First-principles data

r2SCAN+rVV10 gives MnWB4 (Immm) a volume of 8.5 Å³/atom.
DFT (PBEsol) predicts that Co3Pt (Pm-3m, no. 221) has a volume of 11.7 Å³/atom.
PET-MAD-S 1.6 (machine-learned potential) predicts that CuAl2-type Ta2Ni has a volume of 15.3 Å³/atom. When it is measured, the volume is 15.55 Å³/atom (diffraction).
DFT (PBEsol) predicts that Rb2SeBr4 (I4/mmm, no. 139) ((110) biaxial strain, ε = -1%) has a volume of 36.6 Å³/atom.
DFT (PBEsol) gives ZnAu2Sn (Fm-3m, no. 225) a volume of 18.5 Å³/atom.
PET-MAD-S 1.6+D3(BJ) (machine-learned potential) gives CuAu-ordered copper aluminum diselenide (+1.6% [110] uniaxial strain) a volume of 21.2 Å³/atom. Experiment gives unstrained CuAlSe2 (I-42d) a volume of 21.54 Å³/atom (diffraction).
r2SCAN meta-GGA gives Al4SnSiTe2 (I-4) a volume of 28.3 Å³/atom.
optB88-vdW gives blue gold (AuIn2) (-0.75% [110] uniaxial strain) a volume of 25.3 Å³/atom. In experiments on unstrained AuIn2 (Fm-3m), the volume is 22.91 Å³/atom (diffraction).